Calculated properties

Calculations on rhombohedral MoN2Zr [R-3m, rhombohedral] with DFT (PBE) yield a lattice constant a of 3.198 Å, a lattice constant c of 15.04 Å, a density of 8.051 g/cm³ and a mean distance to the nearest neighbour of 2.228 Å. Calculations on rhombohedral ordered InSe0.75S0.25 [R3m, rhombohedral] (P = 4 GPa) with PBE+D3(BJ) yield a lattice constant a of 3.916 Å, a lattice constant c of 46.71 Å, a density of 5.849 g/cm³, a mean distance to the nearest neighbour of 2.592 Å, a shortest distance from In to its first shell of neighbours of 2.525 Å and a longest distance from In to its first shell of neighbours of 2.735 Å. With DFT (r2SCAN), we obtain for In2GaAlS5O [Cm] (-3.6% uniaxial strain along [010]) a lattice constant a of 15.70 Å, a lattice constant b of 3.455 Å, a lattice constant c of 7.187 Å, a density of 4.415 g/cm³, a mean distance to the nearest neighbour of 2.259 Å and a shortest distance from S to its first shell of neighbours of 2.236 Å. Calculations on oxyvanite (O5V3) (under biaxial strain of -2% in the (001) plane) with DFT (PBEsol) yield a lattice constant a of 9.774 Å, a lattice constant b of 4.818 Å, a lattice constant c of 7.117 Å, a density of 4.958 g/cm³, a mean distance to the nearest neighbour of 1.899 Å and a shortest distance from O to its first shell of neighbours of 1.831 Å. Measurements on unstrained O5V3 (P2/c) find a density of 4.73 g/cm³. Calculations on tetragonal BaO6SrTi2 [P4/mmm, tetragonal] (under biaxial strain of +2.4% in the (110) plane) with DFT (PBEsol) yield a lattice constant a of 5.602 Å, a lattice constant c of 4.031 Å, a density of 5.474 g/cm³, a mean distance to the nearest neighbour of 2.139 Å, a shortest distance from Ba to its first shell of neighbours of 2.801 Å and a longest distance from Ba to its first shell of neighbours of 2.846 Å. With DFT (PBE), we obtain for hexagonal GaLuO3 [P6_3/mmc, hexagonal] a lattice constant a of 3.481 Å, a lattice constant c of 11.80 Å, a density of 7.849 g/cm³, a mean distance to the nearest neighbour of 2.011 Å, a shortest distance from O to its first shell of neighbours of 1.931 Å and a longest distance from O to its first shell of neighbours of 2.010 Å. Experimentally, GaLuO3 (phase not stated) has a density of 8.8 g/cm³. With DFT (PBEsol), we obtain for cubic Fe3Ge [Pm-3m, cubic] a lattice constant a of 3.597 Å, a density of 8.568 g/cm³ and a mean distance to the nearest neighbour of 2.544 Å. Measurements on Fe3Ge (Pm-3m) find a = 3.66 Å (cubic L1_2 (ε1)). With DFT (PBEsol), we obtain for rhombohedral BiIn3O6 [R3, rhombohedral] (under biaxial strain of +1% in the (0001) plane) a lattice constant a of 5.700 Å, a lattice constant c of 14.53 Å, a density of 7.913 g/cm³, a mean distance to the nearest neighbour of 2.167 Å, a shortest distance from In to its first shell of neighbours of 2.126 Å and a longest distance from In to its first shell of neighbours of 2.276 Å. With DFT (PBEsol), we obtain for monoclinic ordered In0.5Ga1.5O3 [Cm, monoclinic] (P = 9 GPa) a lattice constant a of 11.04 Å, a lattice constant b of 3.039 Å, a lattice constant c of 6.405 Å, a density of 6.721 g/cm³, a mean distance to the nearest neighbour of 1.907 Å and a shortest distance from In to its first shell of neighbours of 2.026 Å. With PBE+D3(BJ), we obtain for orthorhombic AgBiClP [Pmn2_1, orthorhombic] a lattice constant a of 4.067 Å, a lattice constant b of 10.70 Å, a lattice constant c of 4.258 Å, a density of 6.871 g/cm³, a mean distance to the nearest neighbour of 2.553 Å and a shortest distance from Bi to its first shell of neighbours of 2.715 Å. Calculations on InGaTe2 [P4/mmm] with DFT (r2SCAN) yield a lattice constant a of 4.290 Å, a lattice constant c of 6.075 Å, a density of 6.532 g/cm³ and a mean distance to the nearest neighbour of 3.033 Å. With DFT (PBE), we obtain for orthorhombic B4Co3Ni5 [Amm2, orthorhombic] (under biaxial strain of -3% in the (001) plane) a lattice constant a of 4.108 Å, a lattice constant b of 6.818 Å, a lattice constant c of 7.231 Å, a density of 8.419 g/cm³, a mean distance to the nearest neighbour of 2.057 Å and a shortest distance from B to its first shell of neighbours of 1.938 Å. Calculations on 1T-S2Ti [P-3m1, trigonal] (under biaxial strain of +2% in the (0001) plane) with r²SCAN+rVV10 yield a lattice constant a of 3.480 Å, a lattice constant c of 5.670 Å, a density of 3.127 g/cm³, a mean distance to the nearest neighbour of 2.437 Å, a shortest distance from S to its first shell of neighbours of 2.437 Å and a longest distance from S to its first shell of neighbours of 2.437 Å. When unstrained S2Ti (C6, P-3m1) is measured, a = 3.407, c = 5.695 Å (298 K, Ti1+xS2, x near 0). When unstrained S2Ti (hexagonal, P-3m1) is measured, the density is 3.22 g/cm³. With DFT (PBE), we obtain for monoclinic Ni3Se4 (under biaxial strain of +1.5% in the (010) plane) a lattice constant a of 12.16 Å, a lattice constant b of 3.630 Å, a lattice constant c of 6.303 Å, a density of 6.809 g/cm³, a mean distance to the nearest neighbour of 2.441 Å and a shortest distance from Ni to its first shell of neighbours of 2.400 Å. When Ni3Se4 (C2/m) is measured, a = 12.15 Å (powder, diffraction, on the paper's own axes). When unstrained Ni3Se4 (wilkmanite, C2/m) is measured, the density is 6.96 g/cm³ (X-ray density). With DFT (PBEsol), we obtain for IrPtCo2Cu2 [P3m1] (+1.5% uniaxial strain along [0001]) a lattice constant a of 2.617 Å, a lattice constant c of 25.39 Å, a density of 13.94 g/cm³, a mean distance to the nearest neighbour of 2.542 Å, a shortest distance from Pt to its first shell of neighbours of 2.617 Å and a longest distance from Pt to its first shell of neighbours of 2.703 Å. Calculations on trigonal Ge2S5SbSc [P3m1, trigonal] with rev-vdW-DF2 yield a lattice constant a of 3.808 Å, a lattice constant c of 15.31 Å, a density of 4.079 g/cm³, a mean distance to the nearest neighbour of 2.628 Å, a shortest distance from S to its first shell of neighbours of 2.511 Å and a longest distance from S to its first shell of neighbours of 2.929 Å.